Calculated properties

crystal	space group	case	method	remark	calculated band gap [eV]	lab value
tetragonal double perovskite Sr2FeNbO6	-	-	r2SCAN	not the ground state	1.00	Sr2FeNbO6 (cubic double perovskite, Fm-3m): band gap 2.06 eV
YCo2Ga2	I4/mmm	-	HSE12	-	0.00	-
Ag4Mg5Al	P4/mmm	-	MS-B86bl	-	0.00	-
Ag2InGaSe4	P-3m1	-	r2SCAN	-	0.33	AgGa0.5In0.5Se2 (alloy, I-42d): band gap 1.4 eV (optical transmission edge)
hexagonal diamond Si	-	-	HSE06	-	1.01	band gap 1.2 eV (4-layer polytype, optical transmission)
Y2ZnAl	P4/mmm	-	HSE12	-	0.00	-
Ir8Ni3	C2/m	uniaxial strain ε = +1.5% along [001]	PBEsol	-	0.00	-
VNi2Si	P21/m	-	AM05	-	0.00	-
Ga2IBr	C2/m	-2.4% biaxial strain in the (001) plane	r2SCAN+D3(BJ)	-	0.81	-
MnNiGe	P63/mmc	uudd state	LDA (VWN)	-	0.00	-
PbZrO3	R3c	-	HSE06	-	4.10	-
Au2ZnSiSe4	Pmn21	uniaxial strain ε = -2% along [001]	GLLB-SC	-	1.76	-
Co7Pt	P-6m2	-	r2SCAN	-	0.00	-
SnPb3STe3	P3m1	-	WC	-	0.55	-
MgHg2ZnTe4	P-4m2	+1% axial strain along [001] at fixed cross-section	WC	-	0.41	-
AuPbBi	P3m1	-	WC	-	0.00	-
InAl4P2As3	Imm2	on the lattice of InGa4P2As3	LDA	-	0.92	-
MgZn5S6	C222	uniaxial strain ε = -1% along [001]	M05	-	4.45	-
CdPb4S4Se	R3m	uniaxial strain ε = +1.5% along [11-20]	HSE06	-	1.02	-
C8H6N2O2Se4	P-1	-	HSE06+D3(BJ)	-	1.31	-
CaGe4O9	C2	+1% biaxial strain in the (010) plane, other dimensions held	evGW0@r2SCAN	-	5.89	-
C5H10N2Te2	C2/c	under 6 GPa pressure	HSE06	-	1.70	-
CrI2	Cmc21	-	LDA	doubtful: the gap is so narrow that the bands may be crossed or inverted	0.04	-
NaScO2	R-3m	on the lattice of NaYbO2	HSE06	doubtful: two programs disagree under PBEsol	5.72	-
MgSc2Rh	P4/mmm	-	HSEsol	-	0.00	-
Cd3Hg3Se2Te4	Cm	-	r2SCAN0	-	1.39	-
Ti2RhNiAg2Al2	F222	-	HSE06	-	0.00	-
β1-Ni3Si	-	-	HSE06	-	0.00	band gap 0 eV (metallic, no gap)
WMo3P6Sb2	Cm	-	HSE06	-	0.00	-
Ge3Si3N8	R3	(0001) in-plane biaxial strain of +1.5%, no out-of-plane cell relaxation	GW (G₀W₀@r2SCAN)	-	4.52	-
Hg3Zn2Te5	R3m	-	r2SCAN	doubtful: the gap is so narrow that the bands may be crossed or inverted	0.05	-
Ba3As2S8	P-3m1	(0001) in-plane biaxial strain of +1.5%, no out-of-plane cell relaxation	DD-r2SCANH	-	2.85	-